DFT results

DFT (PBEsol) gives ordered Cd0.375Hg0.625S0.75Se0.25 (No. 156) (remark: without LO-TO splitting) a highest-frequency Γ mode without LO–TO splitting of 285 cm^-1.

EAM (force field) gives CuFePd2 (No. 123) (+1.5% [001] uniaxial strain, lateral dimensions fixed) a ΔE vs. the undeformed cell of 1.698 meV atom⁻¹ and a uniaxial stress (+ tensile, − compressive) of 2.695 GPa.

r2SCAN meta-GGA predicts that alpha-Ta2C (P-3m1) has an electronic density of states near the Fermi level (within about 0.4 eV) of 0.245 states/eV per atom and a Γ-point frequency of the computational cell's topmost phonon branch of 683.2 cm^-1.

DFT (PBEsol) predicts that beta-tellurium(VI) oxide (uniaxial [0001] strain of -1.6%) has an atomic volume of 12 Å³ per atom. As measured, unstrained TeO3 (R-3c) has a volume of 11.27 Å³/atom (diffraction).

PET-OMAD-S (machine-learned potential) predicts that PtSi2 (No. 58) has an atomic volume of 16 Å³ per atom.

HSE06 hybrid DFT gives BaNi2P2 (I4/mmm) (at 1.5 GPa) (remark: doubtful: it relaxed to a cell whose proportions differ from the given one's by over 8%) a lowest ω_opt(Γ) (< 0 if imaginary) of -82.84 cm^-1.

HSE06 hybrid DFT gives AuO8RbS2 (No. 2) an atomic volume of 16 Å³ per atom. Experiment gives it a volume of 14.54 Å³/atom (diffraction).

DFT (PBEsol) predicts that scheelite strontium tungsten oxide (uniaxial [110] strain of +1.6%) has a lowest ω_opt(Γ) (< 0 if imaginary) of 70.46 cm^-1, an orientationally averaged electronic relative permittivity εr,∞ of 3.614 and a polarization-averaged long-wavelength refractive index of 1.901. Experiment gives unstrained SrWO4 (scheelite, I41/a) a refractive index of 1.8897 (single crystal, at 632.8 nm, in the basal plane, minimum deviation prism).

MACE-MPA-0 (machine-learned potential) gives LaMgOScZr (No. 47) an atomic volume of 21 Å³ per atom.

r2SCAN+D3(BJ) gives AsBi3S3Te3 (No. 6) (remark: without LO-TO splitting) a highest-frequency Γ mode without LO–TO splitting of 235 cm^-1.

r2SCAN+D3(BJ) predicts that Br6Cu2Mo (No. 148) (under biaxial strain of -1.2% in the (0001) plane) (remark: without LO-TO splitting) has a highest-frequency Γ mode without LO–TO splitting of 228 cm^-1.

r2SCAN meta-GGA predicts that antiperovskite Sc3InN (Pm-3m) has an electrical resistivity at 300 K of 21 μΩ cm.